Simulation summary

SevenNet-0 (machine-learned potential) predicts that zircon-type lutetium vanadate (I4_1/amd) (uniaxially strained by +1% along [110], zero transverse strain) has a strain energy of 0.710 meV atom⁻¹ and a uniaxial stress σ (positive in tension) of 1.721 GPa. PET-OMat-S (machine-learned potential) gives TiIrCuIn (F-43m) (on the lattice of ZrIrCuIn) a G_Hill of 5.80 GPa, a VRH-averaged elastic modulus E of 17.08 GPa, a single-crystal elastic constant C11 of 106.1 GPa, a single-crystal elastic constant C12 of 100.7 GPa, a single-crystal elastic constant C44 of 9.65 GPa and a Poisson's ratio νH in the Hill approximation of 0.472. GGA-PBEsol gives ZrPdSi (P63mc) a mean atomic volume of 16.7 Å³/atom. AM05 gives NaTi2O4 (Fd-3m) (remark: doubtful: it includes the strain energy of another functional's geometry) a ΔE relative to Pnma of 8.82 meV atom⁻¹. HSE06 predicts that Cd2Zn2SeTe3 (Fmm2) has a computed band gap of 1.62 eV. PET-OMat-S (machine-learned potential) gives YGe2 (I4_1/amd) (ε_biax = +1% in the (001) plane) a strain energy of 1.799 meV atom⁻¹ and a mean in-plane stress σ∥ (positive = tensile) of 1.278 GPa. PET-OMAD-S (machine-learned potential) predicts that Sc2Pd2Pb (P4/mbm) (ε_biax = -1.5% in the (110) plane) has a mean atomic volume of 18.8 Å³/atom. MACE-MPA-0 (machine-learned potential) gives In4GaB2P7 (Imm2) an elastic-constant Debye temperature TD of 313.4 K. HSE06+D3(BJ) predicts that elemental phosphorus (P) (R-3m) (initialized in the R-3m phase) has a computed band gap of 0.00 eV. Experiment gives P (A17, Cmce) a band gap of 0.3 eV. r²SCAN gives FeNi9Cu2 (P4/mmm) (-1.2% uniaxial strain along [001]) a unit-cell edge length a of 3.529 angstrom, a unit-cell parameter c of 10.35 angstrom, a ρ of 9.163 g/cm³, an average nearest-neighbor distance of 2.463 angstrom, a min. Fe–1NN distance of 2.462 angstrom and a longest center-to-vertex distance in the Fe coordination polyhedron of 2.495 angstrom. HSE06 gives CrBrI2 (Amm2) (remark: not the ground state) a magnetic moment per atom of 0.75 μ_B/atom. AM05 predicts that silver aluminium diselenide (AgAlSe2) (Amm2) has a N(E) within ~0.4 eV of EF of 0.190 states/eV per atom. r2SCAN+D3(BJ)-ATM predicts that magnesium metagermanate (MgGeO3) (Pbca) (ε_biax = -1.5% in the (001) plane) has an electron band mass of 0.40 m_e. SCAN predicts that Ag4AlGa3S8 (C2) (remark: doubtful: it includes the strain energy of another functional's geometry) has an E_form of -0.68 eV/atom. PET-MAD-S 1.6+D3(BJ) (machine-learned potential) predicts that HfZr2S3Se3 (R3) has a mean atomic volume of 23.9 Å³/atom. N12 gives CdZnSe2 (P4/mmm) an elastic-constant Debye temperature TD of 252.1 K. GGA-PBEsol predicts that alpha-Ta2C (P-3m1) (+1.5% biaxial strain in the (11-20) plane) has a mean atomic volume of 13.9 Å³/atom. As measured, unstrained Ta2C (P-3m1) has a volume of 13.77 Å³/atom (293 K, diffraction). PET-OMat-S (machine-learned potential) predicts that Co3CuO (Pm-3m) has a G_Hill of 24.58 GPa, a VRH-averaged elastic modulus E of 67.02 GPa, a single-crystal elastic constant C11 of 129.6 GPa, a single-crystal elastic constant C12 of 57.79 GPa, a single-crystal elastic constant C44 of 18.99 GPa and a Poisson's ratio νH in the Hill approximation of 0.363. LAK gives HfZr3O8 (C222) (remark: doubtful: it includes the strain energy of another functional's geometry) an E_form of -3.84 eV/atom. GGA-PBEsol gives Si4Ge3Sn (Pmm2) a mh* (harmonic average over directions) of 0.132 m_e. MS-B86bl gives rhombohedral lanthanum iron oxide (R-3c) (+2% axial strain in the [11-20] direction) a maximum site-projected spin moment of 3.892 μ_B. In experiments on unstrained LaFeO3 (orthorhombic perovskite, Pnma), the ordered moment is 4.6 μB (for Fe). GGA-PBEsol gives Be2CuInTe4 (I-42m) a lowest ω_opt(Γ) (< 0 if imaginary) of 66.91 cm-1. GGA-PBEsol gives ScFe2Ga4 (I4/mmm) (under an applied pressure of 8 GPa) a magnetic moment per atom of 0.45 μ_B/atom. HSE06 gives PuRu3B2 (P6/mmm) a mean atomic volume of 12.9 Å³/atom.